First-principles data

Neutral interstitial tin (Sn_i) in ordered Sn0.6Ge0.4 in I-4m2 (30-atom cell) was studied in DFT (LDA), where its electronic DOS in a window of about ±0.4 eV centered on the Fermi energy equals 0.154 states/eV per atom.

Within DFT (PBEsol), Ir2Pd3 in R-3m is found to have an electronic DOS in a window of about ±0.2 eV centered on the Fermi energy of 1.273 states/eV per atom, a GH of 111.8 GPa, an isotropic Young's modulus in the Voigt–Reuss–Hill (VRH) scheme of 293.9 GPa, a c11 of 460.9 GPa, a c12 of 195.9 GPa and a c13 of 157.6 GPa.

A neutral Al vacancy (4-fold site) in MgInAlO4 in Cm (28-atom cell) was studied in PBEsol+SOC, where its total magnetic moment per cell equals 2.998 Bohr magnetons, its largest local spin magnetic moment μ_spin equals 0.595 Bohr magnetons and its magnitude of the largest atomic orbital magnetic moment equals 0.002 Bohr magnetons.

A neutral C interstitial in HfTa3Si2 in Fmm2 (36-atom cell) was studied in hybrid DFT (HSE06), where its electronic DOS in a window of about ±0.4 eV centered on the Fermi energy equals 0.389 states/eV per atom.

the Zr3Fe (1 0 0) surface in Cmcm (6.5 Å film) was studied in DFT (PBEsol), where its surface energy σ equals 1.96 J/m2.

A neutral vacancy on the arsenic sublattice (VAs) (next to 3 Ir and 6 Zr) in ZrIrAs in P31m (27-atom cell) was studied in DFT (r2SCAN), where its electronic DOS in a window of about ±0.4 eV centered on the Fermi energy equals 0.537 states/eV per atom.

LiRuO3 in C2/m was studied in MACE-MPA-0 (machine-learned potential), where its bulk modulus equals 69 GPa.

Within hybrid DFT (HSE06), a (110) film of Sr2Cu (about 8 Å thick, with Pd for the outermost Cu) is found to have a WF of 2.62 eV.

ordered Rb0.2Na0.8I in C2/m was studied in DFT (PBEsol), where its directionally averaged hole effective mass (harmonic mean) equals 0.830 m₀, its GH equals 7.63 GPa, its isotropic Young's modulus in the Voigt–Reuss–Hill (VRH) scheme equals 19.58 GPa, its VRH Poisson's ratio equals 0.283 and its longitudinal wave speed cL in a polycrystal equals 2.586 km s⁻¹.

Within r2SCAN+D3(BJ)-ATM, Ag2In2GeO6 in C2/m is found to have a CBM effective mass of 0.39 m₀.

the NpAsTe (1 0 0) surface in P4/nmm (6.1 Å film) was studied in DFT (PBEsol), where its average nearest-neighbour interatomic distance equals 2.925 Å, its film thickness t from the outermost nuclear positions equals 4.211 Å and its shortest interatomic distance d_min equals 2.765 Å.

An atomically thin sheet of AgBrCl was studied in hybrid DFT (HSE06), where its electronic DOS in a window of about ±0.4 eV centered on the Fermi energy equals 0.705 states/eV per atom.

SrMg5Te5Se in Cm was studied in DFT (r2SCAN), where its mean atomic volume equals 27.1 Å³/atom.

An atomically thin sheet of Sn3S2Se4 was studied in hybrid DFT (HSE06), where its conduction band minimum below the vacuum level equals 5.02 eV.

ScPd4ZnGa2 in Immm was studied in DFT (LDA) (remark: doubtful: it includes the strain energy of another functional's geometry), where its E_f equals -0.71 eV/atom.

The (101) surface of SrRu2Ge2 in I4/mmm (11.9 Å film) was studied in WC, where its electronic DOS in a window of about ±0.2 eV centered on the Fermi energy equals 0.581 states/eV per atom.

A zinc dopant on a copper site (ZnCu) in TlCuHfSe3 in Cmcm (1 in 6) was studied in hybrid DFT (HSE06), where its computed largest Eg near the Fermi energy equals 1.374 eV and its computed HOMO-LUMO gap equals 0.000 eV.

Within hybrid DFT (HSE06), Ir2CoNiRh2Al8 in Imm2 is found to have an electronic DOS in a window of about ±0.4 eV centered on the Fermi energy of 0.295 states/eV per atom and a ΔE_mix vs. Amm2 IrCoRhAl4 and Amm2 IrNiRhAl4 of -0.342 meV per atom.

Zn3Cd5S8 in Cm was studied in MACE-MPA-0 (machine-learned potential), where its E_f equals -0.70 eV/atom.

Within BEEF-vdW, the Cd2P3I (0 1 0) surface in C2/c (13.9 Å film) (remark: doubtful: it includes the strain energy of another functional's geometry) is found to have a surface energy σ of 0.75 J/m2.

Within DFT (r2SCAN), ordered Na2CaGeI0.25Cl5.75 in P1 is found to have a computed largest Eg near the Fermi energy of 4.090 eV and a computed HOMO-LUMO gap of 4.090 eV.

Within MACE-MPA-0 (machine-learned potential), L12-ordered Fe3Pt is found to have a mean atomic volume of 13.1 Å³/atom. Experimentally, it has a volume of 12.97 Å³/atom (diffraction).

CoZnO2 in Pc was studied in DFT (PBEsol), where its electronic DOS in a window of about ±0.4 eV centered on the Fermi energy equals 0.455 states/eV per atom and its largest local spin magnetic moment μ_spin equals 2.137 Bohr magnetons.

A neutral Yb vacancy in YbCd2Sb2 in P-3m1 (30-atom cell, from the pure elements) was studied in PET-OMat-S (machine-learned potential) (remark: doubtful: it relaxed to a cell whose proportions differ from the given one's by over 8%), where its defect formation enthalpy ΔHf equals 0.73 eV.